First-principles data

Compound  Space group  System  Method  Result  experiment
LiIrB  P63/mmc  -  DFT-r2SCAN  computed band gap 0.00 eV  -
BaLa2ZnO5  I4/mcm, no. 140  -  DFT-PBE  volume 15.7 A^3/atom  volume = 15.38 Å³/atom (diffraction)
Rb3Ca2Br7  I4/mmm, no. 139  -  DFT-HSE06  computed band gap 5.33 eV  -
Ca(OH)Cl  P63mc  -  vdW-DF-cx  volume 15.6 A^3/atom  -
Ca5V4O9  C2/m, no. 12  -  DFT-PBEsol  density 4.40 g/cm3  -
Ni9H  P-3m1, no. 164  -  DFT-r2SCAN  E_f 0.01 eV atom⁻¹  -
FrYS2  R-3m  -  r2SCAN+rVV10  volume 29.4 A^3/atom  -
SbI3 (antimony triiodide)  Pnma, no. 62  -  r2SCAN+rVV10  density 4.96 g/cm3; atomisation energy per atom 2.11 eV atom⁻¹  SbI3 (R-3): cohesive energy = 1.73 eV per atom (heats of formation); SbI3 (hexagonal, R-3): density = 4.917 g/cm³ (290 K)
Ac2Ti2As2O3  I4/mmm, no. 139  -  PBEsol, quasi-harmonic to first order  αL (directional mean, 300 K, PBEsol) 8.3 ppm/°C; mean linear CTE (300–1000 K, PBEsol) 9.0 ppm/°C; PBEsol Grüneisen parameter γ at 300 K 1.08  -
CuAl2O4  I41/amd  -  DFT-r2SCAN  maximum on-site magnetic moment 0.69 Bohr magnetons; magnetisation μ0M 0.00 T; energy of the lowest non-ferromagnetic order relative to the ferromagnetic state -4 meV per magnetic atom  -
UAlSi  I-4m2  -  DFT-r2SCAN  E_f -0.34 eV atom⁻¹  -
NdBiCuO4  I4mm, no. 107  -  vdW-DF3-opt2  E_f -1.96 eV atom⁻¹  -
Li3CaSiN3  C2/m, no. 12  -  DFT-HSE06  computed band gap 4.37 eV  -
Mn3Pd11  Cmmm, no. 65  -  DFT-PBE  maximum on-site magnetic moment 3.95 Bohr magnetons; magnetisation μ0M 0.25 T; magnitude of the spin polarization at the Fermi level 2 %; energy of the lowest non-ferromagnetic order relative to the ferromagnetic state -6 meV per magnetic atom  -
BeCo2O4  Fd-3m  -  r2SCAN+U  volume 8.1 A^3/atom  -
Cu2CdO2  I-42d  -  DFT-HSE06  computed minimum direct energy gap 1.64 eV  -
CdV2O2Cl4  P2_1/c, no. 14  -  r2SCAN+rVV10  volume 19.6 A^3/atom  -
KYS2  R-3m, no. 166  -  DFT-HSE06  computed band gap 3.32 eV  KYS2 (R-3m): band gap = 4.01 eV (doped, band edge in photoluminescence excitation)
CsCrO3F (cesium fluorochromate)  Cc, no. 9  -  DFT-r2SCAN  density 3.57 g/cm3; formation energy with respect to competing phases -11 meV atom⁻¹; atomisation energy per atom 4.47 eV atom⁻¹  -
KTcAgH9  Amm2, no. 38  -  DFT-r2SCAN  net magnetic moment μ 0.00 μB per atom  -
GdBS3  P-1, no. 2  -  DFT-r2SCAN  shear modulus μ 22 GPa; Young's modulus 57 GPa  -
Lu2NiMnO6  P21/c  -  r2SCAN+U  maximum on-site magnetic moment 2.70 Bohr magnetons; magnetisation μ0M 0.55 T; energy of the lowest non-ferromagnetic order relative to the ferromagnetic state 9 meV per magnetic atom  saturation moment per atom = 0.52 μB (2.5 K, magnetometry)
GaNbO4 (gallium niobate)  C2/m, no. 12  -  DFT-PBE  E_f -2.32 eV atom⁻¹  -
CdPbPo2  P-42_1m, no. 113  -  DFT-HSE06  computed minimum direct energy gap 0.33 eV  -
La3Ti2N6  I4/mmm  -  DFT-PBE  E_f -1.38 eV atom⁻¹  -
La2Fe8Ni9  R-3m, no. 166  -  DFT-r2SCAN  E_f -0.06 eV atom⁻¹  -
LaB3C3 clathrate  -  -  DFT-HSE06  computed minimum direct energy gap 2.51 eV  -
KSiF5·H2O  Cm, no. 8  -  DD-r2SCANH  computed band gap 13.71 eV  -
URuRhZn  P4/nmm, no. 129  -  DFT-r2SCAN  E_f -0.44 eV atom⁻¹  -
FeCoAs  P-62m, no. 189  -  DFT-PBE  computed band gap 0.00 eV  -
FeSc2O4(OH)  Cc, no. 9  -  DFT-r2SCAN  net magnetic moment μ 0.00 μB per atom  -
Lu2Hf2BS3  P-3m1, no. 164  spin polarisation off  DFT-PBE  volume 17.8 A^3/atom  -